Computed values

- MgZnO2 (R-3m): LDA (remark: without LO-TO splitting) top optical phonon 553 cm-1
- LiMg2Pt (Fm-3m), +0.5% biaxial strain in the (001) plane: PET-OMAD-S (machine-learned potential) (remark: without LO-TO splitting) top optical phonon 357 cm-1
- Li6O2ClBr (P4/mmm), +1% biaxial strain in the (001) plane: r2SCAN volume 12.0 Å³/atom
- W3MoS6Te2 (Pm): r2SCAN+D3(BJ) energy of formation -0.75 eV/atom
- CuAu-ordered Ga2AsSb, -1.2% biaxial strain in the (001) plane: r2SCAN+SOC energy relative to the unstrained cell 2.503 meV/atom, mean in-plane stress, positive in tension -1.320 GPa
- rock-salt LaSe (Fm-3m): LDA (remark: without LO-TO splitting) top optical phonon 193 cm-1
- LiCrRu2 (Fm-3m), +1% biaxial strain in the (001) plane, other dimensions held: PBE (remark: without LO-TO splitting) top optical phonon 489 cm-1
- GeSiS2Se2 (C2): PET-OMat-S (machine-learned potential) (remark: doubtful: it relaxed to a cell whose proportions differ from the given one's by over 8%) volume 26.7 Å³/atom
- V6BiSb (P-6m2), +2% biaxial strain in the (11-20) plane: PBE lattice constant a 5.728 Å, lattice constant c 4.696 Å, density 8.059 g/cm³, mean distance to the nearest neighbour 2.536 Å, shortest distance from Sb to its first shell of neighbours 2.798 Å, longest distance from Sb to its first shell of neighbours 2.992 Å
- TaNbTe4 (P-6m2), +1% biaxial strain in the (0001) plane: rev-vdW-DF2 lattice constant a 3.699 Å, lattice constant c 13.82 Å, density 7.952 g/cm³, mean distance to the nearest neighbour 2.811 Å, shortest distance from Ta to its first shell of neighbours 2.810 Å, longest distance from Ta to its first shell of neighbours 2.810 Å
- GeSi3 (P-4m2), +1.5% biaxial strain in the (100) plane: GFN1-xTB (tight binding) (remark: doubtful: the gap is so narrow that the bands may be crossed or inverted) computed smallest direct gap 0.356 eV
- Ti2SiGe (P2/m): r2SCAN lowest optical phonon at the zone centre (negative if imaginary) 95.66 cm⁻¹
- HfPtS4 (P2/m): HSE06 computed band gap 1.47 eV
- MnNi2Cu (Cmmm), +1% uniaxial strain along [100]: LDA lattice constant a 5.028 Å, lattice constant b 6.857 Å, lattice constant c 2.454 Å, density 9.257 g/cm³, mean distance to the nearest neighbour 2.454 Å, shortest distance from Mn to its first shell of neighbours 2.454 Å
- MgHgS2 (R3m), -3.6% biaxial strain in the (0001) plane: GW (G0W0 from PBEsol) computed band gap 1.54 eV
- Mg5Zn2O7 (C2/m), +4.5% uniaxial strain along [010]: rigid-ion Morse (force field) energy relative to the unstrained cell 11.55 meV/atom, uniaxial stress, positive in tension 8.043 GPa
- Sr2LaVO6 (I4/m): PBE+U largest spin moment on one atom 0.000 μB
- Mg2TiHfO6 (R3): PBEsol0 computed band gap 6.22 eV
- NbZrTi2Si4 (Pmmm): r2SCAN density of states within about 0.2 eV of the Fermi level 0.488 states/eV per atom
- Hf2ZrTiN4 (Cm), +1.5% biaxial strain in the (001) plane: LDA density of states within about 0.2 eV of the Fermi level 0.364 states/eV per atom, energy relative to the unstrained cell 8.443 meV/atom, mean in-plane stress, positive in tension 8.386 GPa
- Sn2AsI (Pmc21), -0.8% uniaxial strain along [001]: rev-vdW-DF2 volume 31.5 Å³/atom
- Ag3Sb (Pm-3m): PW91 volume 20.0 Å³/atom; vs expt.: Ag3Sb (Pmm2): volume = 18.69 Å³/atom (diffraction)
- MnTe (P63/mmc): LDA (remark: doubtful) net moment 0.92 μB/atom
- Zn7S4Se3 (R3m), +1.6% biaxial strain in the (0001) plane: HSE06 computed band gap 2.57 eV
- InLiO (P4/mmm), +1.5% biaxial strain in the (001) plane: r2SCAN density of states within about 0.2 eV of the Fermi level 0.132 states/eV per atom, energy relative to the unstrained cell 2.947 meV/atom, mean in-plane stress, positive in tension 2.247 GPa
- Ga2SiO5 (Pnma): MACE-MPA-0 (machine-learned potential) volume 11.7 Å³/atom
- wurtzite CdSe, at 4 GPa: LDA lattice constant a 4.167 Å, lattice constant c 6.824 Å, density 6.193 g/cm³, mean distance to the nearest neighbour 2.554 Å, shortest distance from Se to its first shell of neighbours 2.554 Å, longest distance from Se to its first shell of neighbours 2.557 Å; vs expt.: CdSe (P63mc) at ambient pressure: a = 6.05 Å, density = 5.66 g/cm³
- BaPtCd (P-6m2): PBE density of states within about 0.2 eV of the Fermi level 0.364 states/eV per atom, mean Fermi velocity 5.824 10⁵ m/s, shear modulus (Hill average) 9.83 GPa, Young's modulus (Hill average) 27.47 GPa, elastic constant C11 74.08 GPa, elastic constant C12 67.20 GPa
- In5B3N8 (Cmm2): PET-MAD-S 1.6 (machine-learned potential) energy of formation -0.05 eV/atom
- CdAl2CGe (P3m1): PBE (remark: doubtful) mean distance to the nearest neighbour 2.369 Å, lattice constant c 9.886 Å, mean distance from the Cd site to its 15 nearest neighbours 3.444 Å
- Ti2TaNbCo8 (R3m), +4.5% uniaxial strain along [11-20]: MACE-MPA-0 (machine-learned potential) volume 12.8 Å³/atom
- NaLiSe2 (P-6m2): PET-OMat-S (machine-learned potential) highest zone-centre vibration of the computed cell 249.7 cm⁻¹, energy relative to the P3m1 order with 50% unlike pairs 0.815 meV/atom